Calculated properties

PbSi₅ (Fmm2), uniaxial strain ∥ [100]: -3% / r²SCAN / lattice parameter a: 3.859 angstrom / b-axis length: 9.704 angstrom / unit-cell parameter c: 30.53 angstrom / ρ: 4.039 g/cm^3 / average nearest-neighbor distance: 2.391 angstrom / shortest Si nearest-neighbour distance: 2.331 angstrom
CuInSn2O6 (R3), -1% uniaxial strain along [11-20] / r²SCAN / lattice parameter a: 5.409 angstrom / unit-cell parameter c: 14.78 angstrom / ρ: 6.857 g/cm^3 / average nearest-neighbor distance: 2.042 angstrom / shortest In nearest-neighbour distance: 2.133 angstrom / longest center-to-vertex distance in the In coordination polyhedron: 2.285 angstrom
HfZrTiSe₆ (P312), +1% equibiaxial strain in (0001) / HSE06+D3 / lattice parameter a: 6.446 angstrom / unit-cell parameter c: 6.246 angstrom / ρ: 5.848 g/cm^3 / average nearest-neighbor distance: 2.596 angstrom / shortest Zr nearest-neighbour distance: 2.679 angstrom / longest center-to-vertex distance in the Zr coordination polyhedron: 2.679 angstrom
BaSr₂CaS₄ (Cmmm), -1% equibiaxial strain in (001) / HSE06 / lattice parameter a: 8.478 angstrom / b-axis length: 11.98 angstrom / unit-cell parameter c: 4.302 angstrom / ρ: 3.657 g/cm^3 / average nearest-neighbor distance: 2.949 angstrom / shortest Ba nearest-neighbour distance: 3.104 angstrom
InScZnO4 (R3m) / r²SCAN / lattice parameter a: 3.412 angstrom / unit-cell parameter c: 26.45 angstrom / ρ: 5.402 g/cm^3 / average nearest-neighbor distance: 2.034 angstrom / shortest Zn nearest-neighbour distance: 1.973 angstrom / longest center-to-vertex distance in the Zn coordination polyhedron: 2.040 angstrom
InGa₄As₃Sb₂ (Imm2) / r²SCAN / lattice parameter a: 4.195 angstrom / b-axis length: 4.210 angstrom / unit-cell parameter c: 29.77 angstrom / ρ: 5.445 g/cm^3 / average nearest-neighbor distance: 2.538 angstrom
Re₄Mn₉Co (P6₃/mmc) / GGA-PBE / lattice parameter a: 7.603 angstrom / unit-cell parameter c: 8.050 angstrom
MgAs₂O₆ (P3̄1m) / HSE06 / lattice parameter a: 4.765 angstrom / unit-cell parameter c: 4.551 angstrom / ρ: 5.014 g/cm^3 / average nearest-neighbor distance: 1.860 angstrom
Co₉AgCu₂ (P1̄) / GGA-PBEsol / lattice parameter a: 3.527 angstrom / b-axis length: 4.340 angstrom / unit-cell parameter c: 9.715 angstrom / ρ: 9.539 g/cm^3 / average nearest-neighbor distance: 2.450 angstrom
HgZn₅S₄Te₂ (R3) / GGA-PBEsol / lattice parameter a: 6.941 angstrom / unit-cell parameter c: 19.79 angstrom / ρ: 5.495 g/cm^3 / average nearest-neighbor distance: 2.388 angstrom
Ag5PdAl (P1), at 12 GPa / r²SCAN / lattice parameter a: 4.735 angstrom / b-axis length: 4.854 angstrom / unit-cell parameter c: 4.866 angstrom / ρ: 10.48 g/cm^3 / average nearest-neighbor distance: 2.704 angstrom / shortest Pd nearest-neighbour distance: 2.659 angstrom
Lu2TeS (R-3m) / r²SCAN / lattice parameter a: 3.986 angstrom / unit-cell parameter c: 20.17 angstrom / ρ: 9.146 g/cm^3 / average nearest-neighbor distance: 2.762 angstrom / shortest interatomic distance involving Lu: 2.661 angstrom
vanadium monoselenide (VSe) (P6₃/mmc), -2% equibiaxial strain in (0001) / r²SCAN (remark: not the ground state) / lattice parameter a: 3.713 angstrom / unit-cell parameter c: 6.299 angstrom / ρ: 5.736 g/cm^3 / average nearest-neighbor distance: 2.660 angstrom / shortest V nearest-neighbour distance: 2.660 angstrom / longest center-to-vertex distance in the V coordination polyhedron: 3.150 angstrom [measured: unstrained VSe (NiAs type, P63/mmc): a = 3.59 Å]
Mg2V2O7 (P-1) / HSE06 / lattice parameter a: 4.914 angstrom / b-axis length: 5.426 angstrom / unit-cell parameter c: 10.67 angstrom / ρ: 3.260 g/cm^3 / average nearest-neighbor distance: 1.744 angstrom / shortest V nearest-neighbour distance: 1.615 angstrom [measured: a = 4.93, b = 5.42, c = 10.679 Å (triclinic, powder XRD, on the paper's own axes), density = 3.1 g/cm³ (triclinic)]
MgZnSeTe (R3m) / GGA-PBEsol / lattice parameter a: 4.231 angstrom / unit-cell parameter c: 21.17 angstrom / ρ: 4.495 g/cm^3 / average nearest-neighbor distance: 2.567 angstrom
Mg₄HgPbSe₄Te₂ (Cm), +1.5% equibiaxial strain in (010) / HSE06 / lattice parameter a: 7.731 angstrom / b-axis length: 13.54 angstrom / unit-cell parameter c: 7.127 angstrom / ρ: 4.790 g/cm^3 / average nearest-neighbor distance: 2.659 angstrom / shortest Te nearest-neighbour distance: 2.774 angstrom